DFT results

crystal	space group	case	theory	remark	result	experiment
TaSSe	P63mc	-	optB88-vdW	-	DOS within ~0.2 eV of EF 0.821 states/eV per atom	-
ordered HfVSi₁.₅Ge₀.₅	Pm	+2.4% biaxial strain in the (001) plane	r2SCAN meta-GGA	-	longest V–X distance (X = first-shell neighbor) 2.926 Å; ε⊥ (normal to the (001) plane) -2.369 %	-
ScB₇N₈	Imm2	-	DFT-LDA	doubtful: it includes the strain energy of another functional's geometry	formation enthalpy -1.19 eV per atom	-
ordered Ba₀.₅Sr₀.₅RuO₃	Amm2	+1.5% biaxial strain in the (100) plane	MACE-MPA-0 (machine-learned potential)	-	strain energy per atom 4.364 meV atom⁻¹; mean in-plane stress (negative in compression) 3.529 GPa	-
MgMnS₂	R3m	-	SevenNet-0 (machine-learned potential)	not the ground state; without LO-TO splitting	highest optical phonon frequency at Γ 309 cm⁻¹	-
Ti3InN4	Pm-3m	-	GFN1-xTB (tight binding)	-	K0 232 GPa	-
TlSe	I4/mcm	-	PET-OMat-S (machine-learned potential)	-	cell volume per atom 30.4 Å^3/atom	volume = 28.02 Å³/atom (diffraction)
Na₃Cd₂	P4/mmm	at 2 GPa	DFT (PBEsol)	-	lattice parameter a 3.748 Å; unit-cell parameter c 17.45 Å; crystal density 3.981 g cm⁻³; average nearest-neighbor distance 3.146 Å; average distance from the Cd site to the atoms in its nearest-neighbour shell 3.147 Å	-
ordered W₀.₅Mo₀.₅	Cmmm	+1.6% uniaxial strain along [001]	LDA (VWN)	-	calculated energy gap 0.00 eV	-
MoReP2Cl2	Cm	-1.5% biaxial strain in the (100) plane	DFT-LDA	-	DOS within ~0.2 eV of EF 0.479 states/eV per atom	-
NbSSe	-	sheet	r2SCAN meta-GGA	doubtful	WF 5.97 eV	-
NaNiVO₄	Cmcm	-	DFT (PBE)	-	cell volume per atom 11.8 Å^3/atom	-
NbTi₃Si₄	Pmmm	-	DFT-LDA	-	DOS within ~0.2 eV of EF 0.568 states/eV per atom	-
AgAl3	Cmmm	-	SevenNet-l3i5 (machine-learned potential)	-	formation enthalpy 0.03 eV per atom	-
Pb₃ZrNb₂O₉	P4mm	+1.6% uniaxial strain along [001]	DFT (PBEsol)	-	⟨ε⊥⟩ -0.438 %	-
TaMo₃S₈	P-6m2	+4.5% biaxial strain in the (0001) plane	PBE+D3(BJ)	-	lattice parameter a 3.332 Å; unit-cell parameter c 23.74 Å; crystal density 5.277 g cm⁻³; average nearest-neighbor distance 2.451 Å; minimum distance from Mo to its nearest neighbors 2.443 Å; longest Mo–X distance (X = first-shell neighbor) 2.445 Å	-